Computed values

When the (11-20) facet of ordered Mg₀.₅Cd₀.₅Te [R3m] (7.0 Å thick) is calculated with MACE-MPA-0 (machine-learned potential), the surface energy per unit area is 0.24 J m-2.
When a neutral selenium antisite on the tellurium site (site 1 of 2) in Zn₃SeTe₂ [P3m1] (24-atom supercell, referenced to the pure elements) is calculated with DFT-PBE, the formation enthalpy is -0.44 eV.
When the (100) surface of TaNiSi2 [Pmn21] (8.2 Å film) is calculated with DFT-PBE, the work function φ is 4.41 eV.
When the (10-10) facet of NiAs-type MgTe [P6₃/mmc] (14.7 Å thick) is calculated with AM05, the calculated band gap is 1.27 eV. When bulk MgTe (F-43m) is measured, the band gap is 3.5 eV (quoted in the Experimental column of Table 1).
When alpha-quartz SiO₂ is calculated with HSE06@PBE, the calculated band gap is 7.53 eV. As measured, SiO2 (P3221) has a band gap of 9.0 eV (quartz, approximate).
When the (11-20) facet of yttrium gallium indium nitride Y₂GaInN₄ [R-3m] (8.4 Å thick) is calculated with HSEsol, the ionization potential (IP) is 4.28 eV.
When a freestanding sheet of ordered Sn₀.₅Ge₀.₅Se [Pmc2₁] (thickness 1 layer) is calculated with rev-vdW-DF2, the mean distance to the closest neighbouring atom is 2.625 angstrom, the vertical height h between the lowest and highest atoms is 2.702 angstrom, the lattice parameter along the a axis is 4.094 angstrom and the lattice parameter b is 4.380 angstrom.
When a sheet of V2TaNbAs4Br4 is calculated with SevenNet-0 (machine-learned potential), the enthalpy of formation is -0.52 eV/atom.
We ran MACE-MPA-0 (machine-learned potential) on Nb₃As₃IBr₂ [Cm] and found that its G_VRH is 10.61 GPa, its isotropic Young's modulus in the Voigt–Reuss–Hill (VRH) scheme is 25.48 GPa and its maximum zone-centre phonon frequency ω_max of the modelled cell is 215.0 cm^-1.
We ran PET-OMat-S (machine-learned potential) on the potassium gallium phosphide K₃GaP₂ [C2/c] (remark: without LO-TO splitting) and found that its highest phonon wavenumber at q = 0 (without LO–TO splitting) is 468 cm^-1.
We ran r²SCAN+rVV10 on a neutral vacancy on the sulfur sublattice (site 3 of 8) in niobium tungsten molybdenum sulfide NbWMo₂S₈ [P1] (24-atom supercell, referenced to the pure elements) (remark: doubtful: it includes the strain energy of another functional's geometry) and found that its formation enthalpy is 3.71 eV.
We ran hybrid DFT (HSE06) on Ti4N4SO [Cm] and found that its calculated band gap is 2.78 eV.